DFT results

Crystal, Symmetry, System, Theory, Remark, Result, expt.
ordered ZnSe0.5Te0.5, R3m, -, CHGNet 0.3.0 (machine-learned potential), -, volume 27 Å³ per atom, -
Zn2STe, R3m, -, Stillinger-Weber (force field), -, shear modulus (Hill average) 36.47 GPa; Young's modulus (Hill average) 97.00 GPa; elastic constant C11 175.2 GPa; elastic constant C12 85.64 GPa; elastic constant C13 58.38 GPa; elastic constant C33 123.0 GPa, -
Li2FeP2S6, P312, -, DFT (PBE), -, largest spin moment on one atom 3.394 μB, -
layered Li2MnO3, C2/m, -1.5% uniaxial strain along [100], RPBE, not the ground state, largest spin moment on one atom 2.649 μB, "unstrained Li2MnO3 (C2/m): ordered moment 2.345 μB (for Mn, 6 K, neutron powder diffraction)"
InNbO4, P-4m2, at 6 GPa, GW (G0W0 from PBE), -, computed band gap 3.0 eV, -
TiNbCo4, F-43m, +2.4% biaxial strain parallel to (111), DFT (PBEsol), -, "density of states within about 0.2 eV of the Fermi level 1.497 states/eV per atom; spin polarisation near the Fermi level -12.42 %; largest spin moment on one atom 0.537 μB; mean in-plane stress, positive in tension 10.01 GPa", -
tetragonal HfO2, -, "(001)-plane biaxial strain: +4.5%, cell clamped out of plane", DFT (PBEsol), -, "mean in-plane stress, positive in tension 23.96 GPa", -
A15 V3Si, -, -, DFT (PBE), -, formation energy -0.5 eV per atom, "formation enthalpy -154.9 kJ/mol, or -0.4014 eV/atom (cubic)"